Calculated properties

Task: estimate the vdW-DF2 result for Lu substituting for Sc in ScCu2O4 in C2/c (1 in 4) (remark: doubtful: the cells may differ in a second way, such as a distortion that only some of them made, so their differences needn't come from the stated change).
Answer: density of states N(E) averaged over approximately EF ± 0.4 eV 0.345 states/eV per atom, electron spin polarization in an energy window around EF 28.15 % and maximum local spin moment 0.408 μ_B

Q: What does HSEsol give for an ultrathin sheet of NbTe2 in No. 187 (3 monolayers)?
A: The computed bandgap energy is 0.00 eV.
Measurements on bulk NbTe2 (C2/m) find a band gap of 0 eV (a metal, no gap).

Task: estimate the DFT (LDA) result for B82-Zr2Al in P63/mmc.
Answer: ΔEf -0.38 eV atom⁻¹

Task: estimate the PET-OMAD-S (machine-learned potential) result for Ti2CAs in No. 166 (remark: doubtful: it relaxed to a cell whose proportions differ from the given one's by over 8%).
Answer: bulk modulus K 159 GPa

Task: estimate the hybrid DFT (HSE06) result for the point defect Va_In⁰ in Y4InSe3 in No. 139 (simulation box of 32 atoms).
Answer: density of states N(E) averaged over approximately EF ± 0.4 eV 0.321 states/eV per atom

Q: What does vdW-DF2 give for the point defect N_i⁰ in In4NAs3 in No. 115 (32-atom cell, chemical potentials of the pure elements) (remark: doubtful: it includes the strain energy of another functional's geometry)?
A: The formation enthalpy is 1.56 eV.

Q: What does DFT (r2SCAN) give for MgTeMoO6 in No. 18?
A: The conduction-band effective mass is 1.62 m₀.

Task: estimate the PET-OMat-S (machine-learned potential) result for Ta3IrRu3Al in I4mm.
Answer: ΔEf -0.50 eV atom⁻¹

Q: What does DFT (LDA) give for LuScNb2O8 in No. 3 (remark: doubtful: it includes the strain energy of another functional's geometry)?
A: The ΔEf is -3.48 eV atom⁻¹.

Task: estimate the mBEEF result for the point defect C_N in V3AsN in No. 63 (site fraction 1/6) (remark: doubtful: it includes the strain energy of another functional's geometry).
Answer: ΔE_sub 1.08 eV

Task: estimate the DFT (PBEsol) result for ordered Hf0.2Zr0.4Ti0.4N in No. 107.
Answer: computed bandgap energy 0.00 eV

Q: What does TM give for the point defect Zr_Y in YAG (Y3Al5O12) in No. 230 (site fraction 1/12)?
A: The net spin magnetic moment per cell is 1 μ_B and the maximum local spin moment is 0.544 μ_B.